ordered ScMg0.5Zn1.5 (space group P4/mmm), (110) surface plane
functional: r2SCAN meta-GGA
E_surf: 1.21 J m-2

chalcopyrite zinc germanium phosphide, (213) surface plane
functional: r2SCAN+rVV10
E_surf: 1.15 J m-2

BiZr2O2 (space group I4/mmm)
functional: r2SCAN meta-GGA
crystal density: 8.63 g/cm3
energy relative to competing phases: 67 meV/atom
atomization energy per atom: 6.24 eV atom⁻¹
N(EF): 0.30 per eV per atom

Y2MnSi2 (space group C2/m)
functional: r2SCAN meta-GGA
net magnetization: 0.00 Bohr magnetons per atom

Ca2HgTl (space group Amm2)
functional: r2SCAN meta-GGA
formation energy: -0.53 eV atom⁻¹

MgNi4O8 (space group R-3m), (01-15) surface plane
functional: r2SCAN+U
E_surf: 1.21 J m-2

NiAs-type ScTe (space group P63/mmc), wavelength: 633, thickness: 10
functional: r2SCAN meta-GGA
a* (+ red, − green): 4
b*: -6
CIELAB chroma C*ab: 7
solar absorption efficiency of a flat surface: 58 %
daylight transmittance at a film thickness of 10 nm: 65 %
spectral width of the hyperbolic region: 0.00 eV

TlBrF (space group P4/mbm), temperature: 900, bands: hse06, carriers: holes, doping: 19
functional: AMSET without the carriers' screening of phonons (r2SCAN's bands fitted to HSE06's, with spin-orbit coupling)
Seebeck coefficient calculated with AMSET at 900 K and a hole concentration of 10¹⁹ cm⁻³: 588 μV K⁻¹
peak thermoelectric power factor (PF) for holes calculated with AMSET at 900 K: 3.9 μW/(cm K²)
doping-optimised p-type AMSET power factor along the most favourable axis at 900 K: 5.6 μW/(cm K²)
best-to-worst-axis S²σ ratio at 900 K from AMSET, at the hole concentration that maximises the best-axis S²σ: 14.8
p-type zT_max at 900 K for an assumed κ_lat: 0.31

BaY2Si2O7F2 (space group P-1)
functional: r2SCAN meta-GGA
net magnetization: 0.00 Bohr magnetons per atom

Ga4SnSb2Se (space group I-42m), temperature: 300, grain: 1
functional: r2SCAN+rVV10
highest principal lattice thermal conductivity (LTC) at 300 K from an r2SCAN phonon BTE calculation: 11.70 W m-1 K-1
average lattice thermal conductivity κL at 300 K without isotope scattering (Boltzmann transport equation, r2SCAN): 11.22 W m-1 K-1
4-phonon to total scattering rate ratio for heat-carrying modes (phonon BTE, r2SCAN, 300 K): 12.6 %
r2SCAN BTE mean free path Λ50 at 50% thermal conductivity accumulation at 300 K: 153.6 nm
lattice thermal conductivity κa at 300 K from r2SCAN BTE calculations: 11.70 W m-1 K-1
b-axis κl at T = 300 K obtained by solving the BTE with the r²SCAN functional: 11.70 W m-1 K-1

Ca2MnTiO6 (space group P2_1/c)
functional: harmonic phonons in HSE06 (as a correction to r2SCAN's, with PBEsol+U's Born charges)
average phonon frequency (HSE06): 364 1/cm
ZPE (HSE06): 67.7 meV/atom
minimum phonon frequency over cell-doubling q-points from HSE06 (negative values denote imaginary frequencies): 104 1/cm
maximum phonon frequency (HSE06): 831 1/cm
HSE06 rms displacement of O along one axis at 0 K: 0.0548 angstrom
⟨F⟩_O (HSE06): 203 N/m

Ba2CaMoO6 (space group I4/m)
functional: r2SCAN meta-GGA
mean atomic volume: 14.8 Å3/atom
experiment: Ba2CaMoO6 (Fm-3m): volume 14.71 Å³/atom (diffraction)

LaIrGe (space group I4_1md)
functional: r2SCAN meta-GGA
formation energy: -0.94 eV atom⁻¹

Si2Te3 (space group P-31m)
functional: r2SCAN+rVV10
mean atomic volume: 28.3 Å3/atom

Ti5O2 (space group C2/c)
functional: r2SCAN+rVV10
spectral width of the hyperbolic region: 0.00 eV
CIELAB chroma C*ab: 1
lightness in CIE L*a*b* colour space: 78
a* (+ red, − green): -1
b*: 0.0
minimum plasma energy over polarizations: 1.61 eV

Re2C (space group P6_3/mmc)
functional: r2SCAN meta-GGA
crystal density: 18.48 g/cm3
energy relative to competing phases: -30 meV/atom
atomization energy per atom: 7.65 eV atom⁻¹
N(EF): 0.24 per eV per atom

Cu2SnSe2S (space group Cmc21)
functional: HSE06 hybrid DFT
calculated bandgap energy: 0.43 eV

Ca2InGe2 (space group P4/mbm)
functional: r2SCAN meta-GGA
RMS Fermi velocity vF,rms: 5.79 10⁵ m/s
plasma frequency along the a axis: 4.06 eV
ħω_p,b: 4.06 eV
c-axis plasma frequency: 3.09 eV

Ag2Ga2Te3Se (space group C2)
functional: HSEsol
formation energy: -0.41 eV atom⁻¹

RbGe3As3 (space group Pnma)
functional: Boltzmann equation in r2SCAN+rVV10
off-diagonal share of the phonon thermal conductivity at 300 K (r2SCAN including dispersion interactions): 3.58 %
highest-to-lowest directional ratio of lattice thermal conductivity κl at 300 K obtained by solving the BTE with r2SCAN force constants: 13.17
smallest eigenvalue of the κL tensor at 300 K (r2SCAN-BTE): 0.43 W m-1 K-1
average frequency-normalised phonon broadening at 300 K from r2SCAN including dispersion interactions: 1.0 %
average lattice thermal conductivity at 300 K from the Boltzmann transport equation with r2SCAN: 2.44 W m-1 K-1

Th2Zn2Te (space group R-3m), (01-18) surface plane
functional: r2SCAN+rVV10
work function: 3.68 eV

WS2 (tungsten disulfide) (space group P6_3/mmc)
functional: BSE on r2SCAN
S K-edge linear dichroism: 0.36 Mb
BSE depth of the lowest-energy S K-edge XAS peak below the CBM: -0.1 eV

BaAl2Te4 (space group P4/nbm)
functional: r2SCAN+rVV10
crystal density: 4.75 g/cm3
energy relative to competing phases: -70 meV/atom
atomization energy per atom: 3.88 eV atom⁻¹

Sr3Ga (space group P6_3/m)
functional: r2SCAN meta-GGA
shear modulus: 10 GPa
elastic modulus (E): 26 GPa

SrLa3Te4 (space group R-3m)
functional: r2SCAN+rVV10
crystal density: 6.12 g/cm3
energy relative to competing phases: 15 meV/atom
atomization energy per atom: 4.96 eV atom⁻¹
N(EF): 0.59 per eV per atom

ordered Mg0.75Cd0.25S (space group P-43m)
functional: r2SCAN meta-GGA
formation energy: -1.44 eV atom⁻¹

RbCuO2 (space group Cmcm)
functional: AMSET without the carriers' screening of phonons (r2SCAN's bands fitted to HSE06's, with spin-orbit coupling)
AMSET-calculated electron mobility μe at 900 K: 1 cm²/Vs
peak n-type thermoelectric power factor S²σ at 900 K from AMSET: 4.9 μW/(cm K²)
n-type Seebeck coefficient S (10¹⁹ cm⁻³, 900 K, AMSET): -636 μV K⁻¹
peak dimensionless figure of merit for electron carriers at 900 K with an assumed phonon thermal conductivity κph: 0.40
second-best-axis μn at 900 K computed with AMSET: 0.0 cm²/Vs
polar optical phonon scattering rate of electrons in the pure crystal at 900 K: 1365.8 per ps

corundum-type Mg4Ta2O9 (space group P-3c1)
functional: r2SCAN, of the electrons alone, at long wavelengths
birefringence magnitude: 0.020
real part of the refractive index: 1.895

CoAsS (space group Pca21)
functional: DD-r2SCANH with spin-orbit coupling
minimum direct energy gap less the fundamental gap with the dielectric-dependent hybrid DD-r²SCANH: 0.36 eV

SrMg2O3 (space group P-3m1)
functional: r2SCAN meta-GGA
B0: 130 GPa

AgAlSiSe4 (space group I-4), elements: metals
functional: r2SCAN+rVV10
lowest antisite pair formation energy: 0.31 eV

Mg3HfIr4 (space group Im-3m), (310) surface plane
functional: r2SCAN meta-GGA
E_surf: 2.42 J m-2